SnPdAuAg (110) [F-43m], 9.2-Å-thick slab / HSE06 (remark: doubtful: it includes the strain energy of another functional's geometry) / surface energy γ 0.7 J m⁻²
PbCa2I6 [P-31m], sheet, 3-layer stack / vdW-DF3-opt1 / electron affinity (EA) 3.2 eV
barium zinc oxysulfide (11-20) [P3m1], 6.0-Å-thick slab / HSE06 / computed bandgap energy 3.5 eV; vs experiment: bulk BaZnOS (Cmcm): band gap = 3.9 eV (powder, diffuse reflectance)
Li2SOH2 [Pmn21] / PBEsol / polycrystalline longitudinal sound velocity 5.373 km/s / aggregate shear-wave velocity VS 2.596 km/s / elastic-constant Debye temperature TD 394.2 K
GST124 [R3m], Pd on the Ge site, substituted fraction x = 1/7 / HSE06 (remark: doubtful: it includes the strain energy of another functional's geometry) / ΔE_sub 0.1 eV
Al3GaAs3Sb (11-20) [P3m1], 4.1-Å-thick slab / HISS / E_vac − E_VBM 6.2 eV
FeAlV6N2 [Amm2] / HSE06 / volume 11 Å^3/atom
Li2BrI (110) [I-42d], 6.4-Å-thick slab / LDA (remark: doubtful: it includes the strain energy of another functional's geometry) / surface energy γ 0.2 J m⁻²